Simulation summary

Calculations on CoAl3 (P4/mmm) with PBEsol yield an elastic constant C13 of 68.76 GPa, an elastic constant C33 of 156.9 GPa, an elastic constant C44 of 11.10 GPa and a Poisson's ratio (Hill average) of 0.364.

Experimentally, BaO (Fm-3m) at ambient pressure has a bulk modulus of 70.7 GPa (298 K, adiabatic). With PBEsol, we obtain for rock-salt BaO (#225) (at 3 GPa) a bulk modulus of 92 GPa.

As measured, Al3Zr (tetragonal, I4/mmm) has a band gap of 0 eV (a metal, no gap). Calculations on L12 Al3Zr with PW91 yield a theoretical band gap of 0.0 eV.

Experiment gives Nb (Im-3m) a shear modulus of 36.94 GPa (298 K), a Young's modulus of 103.4 GPa (bcc), a Poisson's ratio of 0.38, a longitudinal speed of sound of 4.92 km/s (polycrystal, 293 K), a transverse speed of sound of 2092 m/s (293 K) and a Debye temperature of 275 K (bcc, 298 K). Calculations on Nb (Im-3m) with PBEsol (remark: doubtful) yield a shear modulus (Hill average) of 31.66 GPa, a Young's modulus (Hill average) of 89.82 GPa, a Poisson's ratio (Hill average) of 0.418, a longitudinal speed of sound in a polycrystal of 5.061 km/s, a transverse speed of sound in a polycrystal of 1.896 km/s and an elastic Debye temperature of 246.7 K.

Calculations on AlGaN2 (#156) (+3% biaxial strain in the (0001) plane) with PBEsol yield a volume of 11 Å³ per atom.

With PBE0@PBE, we obtain for rock-salt BaTe a theoretical band gap of 2.9 eV.

Experiment gives Pd (Fm-3m) at ambient pressure a volume of 14.71 Å³/atom (diffraction). With r²SCAN, we obtain for fcc Pd (at 2 GPa) a volume of 15 Å³ per atom.

With PBEsol, we obtain for HfMoN (P3m1) (remark: without LO-TO splitting) a top optical phonon of 572 cm⁻¹.

Calculations on purple plague (AuAl2) (Fm-3m) (+0.8% biaxial strain in the (110) plane) with EAM (force field) yield a lowest optical phonon at the zone centre (negative if imaginary) of 175.0 cm⁻¹.

With PET-OMat-S (machine-learned potential), we obtain for TiTaC (#160) a bulk modulus of 173 GPa.

Calculations on GeSi3 (#156) (-1% biaxial strain in the (0001) plane) with PBEsol yield a shear modulus (Hill average) of 59.67 GPa, a Young's modulus (Hill average) of 147.6 GPa, an elastic constant C11 of 185.8 GPa, an elastic constant C12 of 55.74 GPa and an elastic constant C13 of 37.84 GPa.

Calculations on MgNaAs (#129) with PET-OMAD-S (machine-learned potential) yield an elastic constant C44 of 13.67 GPa, a Poisson's ratio (Hill average) of 0.257, a longitudinal speed of sound in a polycrystal of 4.385 km/s, a transverse speed of sound in a polycrystal of 2.506 km/s and an elastic Debye temperature of 292.5 K.